[LDA (VWN)] In2TeP (Imma): DOS within ~0.2 eV of E_F = 0.207 states/eV per atom
[PBEsol] Al2Sn (P6_222): DOS within ~0.2 eV of E_F = 0.493 states/eV per atom
[r2SCAN] Nb2AlLiO6 (Pmm2), at 8 gigapascals: DOS within ~0.2 eV of E_F = 0.315 states/eV per atom
[LDA] ReWSe2Te2 (P3m1): DOS within ~0.2 eV of E_F = 0.590 states/eV per atom
[r2SCAN] hcp Co (P6_3/mmc), biaxially strained by +3.6% in the (0001) plane, cell otherwise fixed: DOS within ~0.2 eV of E_F = 0.855 states/eV per atom, spin polarization near E_F = -70.31 %, largest on-site spin moment = 1.872 μ_B, ΔE vs. the undeformed cell = 40.12 meV/atom, direction-averaged in-plane stress σ_ip (positive for tension) = 15.30 GPa [measured: unstrained Co (P63/mmc): ordered moment = 1.71 μB (powder, for Co)]
[PBE] MoPt2-type Ni2V, at 1.5 gigapascals: DOS within ~0.2 eV of E_F = 0.894 states/eV per atom, mean magnitude of the group velocity on the Fermi surface = 3.360 10⁵ m/s, free-carrier plasma energy averaged over all directions = 5.243 eV, bulk resistivity × MFP, directional mean = 6.719 10⁻¹⁶ Ω m²
[PBEsol] Sb2TiFeO6 (Pmm2) (remark: not the ground state): DOS within ~0.2 eV of E_F = 0.228 states/eV per atom, spin polarization near E_F = -83.89 %, largest on-site spin moment = 3.489 μ_B
[PBE] Zn2Mg6CN (P4/mmm): DOS within ~0.2 eV of E_F = 0.331 states/eV per atom
[revTPSS] ZrC2 (I41/amd), on the lattice of ZrO2: DOS within ~0.2 eV of E_F = 0.489 states/eV per atom
[PBEsol] cubic PrO2, at 4 gigapascals: DOS within ~0.2 eV of E_F = 2.547 states/eV per atom, mean magnitude of the group velocity on the Fermi surface = 0.476 10⁵ m/s, spin polarization near E_F = 100 %, largest on-site spin moment = 1.115 μ_B [measured: PrO2 (Fm-3m) at ambient pressure: ordered moment = 0.6 μB (for Pr, low temperature, approximate value)]
[rev-vdW-DF2] MnRuP2 (P21/m): DOS within ~0.2 eV of E_F = 0.590 states/eV per atom
[AM05] Ni3As (P6_3/mmc): DOS within ~0.2 eV of E_F = 0.933 states/eV per atom
[PBEsol] AgInFe2Te4 (I-42m), +1.5% biaxial strain in the (001) plane: DOS within ~0.2 eV of E_F = 0.884 states/eV per atom, largest on-site spin moment = 2.823 μ_B, ΔE vs. the undeformed cell = 1.680 meV/atom, direction-averaged in-plane stress σ_ip (positive for tension) = 0.659 GPa
[PBEsol] IrO2, sheet, +1% biaxial strain in its plane: DOS within ~0.2 eV of E_F = 0.862 states/eV per atom, ΔE vs. the undeformed cell = 3.684 meV/atom, average in-plane stress σ_2D (+ tensile, − compressive) = 1.981 N/m
[r2SCAN] NiZrSi2 (Pmn2_1), under biaxial strain of -1.6% in the (001) plane: DOS within ~0.2 eV of E_F = 0.284 states/eV per atom
[PBEsol] RuIrGeSi (P4mm): DOS within ~0.2 eV of E_F = 0.496 states/eV per atom, mean magnitude of the group velocity on the Fermi surface = 4.751 10⁵ m/s
[LDA] VKOSe (Pmm2): DOS within ~0.2 eV of E_F = 0.458 states/eV per atom, mean magnitude of the group velocity on the Fermi surface = 2.371 10⁵ m/s, spin polarization near E_F = 98.71 %, largest on-site spin moment = 1.714 μ_B
[AM05] VPbS2 (P63/mmc) (remark: doubtful): DOS within ~0.2 eV of E_F = 0.379 states/eV per atom
[PBE] Fe2BSb (P2_1), under biaxial strain of +1.5% in the (001) plane: DOS within ~0.2 eV of E_F = 0.652 states/eV per atom, spin polarization near E_F = -39.11 %, largest on-site spin moment = 2.323 μ_B, ΔE vs. the undeformed cell = 3.465 meV/atom, direction-averaged in-plane stress σ_ip (positive for tension) = 2.679 GPa
[PBEsol] NaCl-type LaO: DOS within ~0.2 eV of E_F = 0.487 states/eV per atom, mean magnitude of the group velocity on the Fermi surface = 7.209 10⁵ m/s, G_VRH = 70.38 GPa, isotropic Young's modulus in the Voigt–Reuss–Hill (VRH) scheme = 181.0 GPa, elastic stiffness coefficient c11 = 281.9 GPa, elastic stiffness coefficient c12 = 70.10 GPa
[PBE+D3(BJ)] SnCuO2 (P4mm), -3% strain along [100], no Poisson relaxation: DOS within ~0.2 eV of E_F = 0.391 states/eV per atom, mean magnitude of the group velocity on the Fermi surface = 3.686 10⁵ m/s, tension-positive uniaxial stress = -5.628 GPa
[PBEsol] NbSiC2 (R3m): DOS within ~0.2 eV of E_F = 0.461 states/eV per atom, mean magnitude of the group velocity on the Fermi surface = 3.394 10⁵ m/s
[PBE] NiIrSi2 (Pmn2_1), under biaxial strain of -3% in the (001) plane: DOS within ~0.2 eV of E_F = 0.182 states/eV per atom, ΔE vs. the undeformed cell = 27.51 meV/atom, direction-averaged in-plane stress σ_ip (positive for tension) = -11.10 GPa
[r²SCAN+D3(BJ)] B2 LaTe: DOS within ~0.2 eV of E_F = 0.988 states/eV per atom, mean magnitude of the group velocity on the Fermi surface = 3.871 10⁵ m/s
[PBEsol] Hf5CN4 (R-3m): DOS within ~0.2 eV of E_F = 0.295 states/eV per atom
[PBE] white tin (Sn), under biaxial strain of -1% in the (001) plane: DOS within ~0.2 eV of E_F = 0.456 states/eV per atom, mean magnitude of the group velocity on the Fermi surface = 12.97 10⁵ m/s
[TPSS] CrMoB8 (C2/m), at 9 gigapascals: DOS within ~0.2 eV of E_F = 0.097 states/eV per atom
[r²SCAN+rVV10] TaSe2 (R-3m): DOS within ~0.2 eV of E_F = 0.490 states/eV per atom, mean magnitude of the group velocity on the Fermi surface = 5.512 10⁵ m/s
[PBEsol] AlCo (R-3m): DOS within ~0.2 eV of E_F = 0.899 states/eV per atom, mean magnitude of the group velocity on the Fermi surface = 3.453 10⁵ m/s, spin polarization near E_F = -26.83 %, largest on-site spin moment = 0.654 μ_B, ΔE relative to the CsCl-type structure = 376.9 meV/atom
[LDA] SnCuAuIn (P3m1): DOS within ~0.2 eV of E_F = 0.331 states/eV per atom, mean magnitude of the group velocity on the Fermi surface = 10.61 10⁵ m/s
[PBEsol] Fe3GeS4O (P-6m2), on the lattice of V3GeS4O: DOS within ~0.2 eV of E_F = 1.069 states/eV per atom, spin polarization near E_F = -50.82 %, largest on-site spin moment = 3.194 μ_B
[PBEsol] Ni2PtZrSi4 (Pm), at 8 gigapascals: DOS within ~0.2 eV of E_F = 0.365 states/eV per atom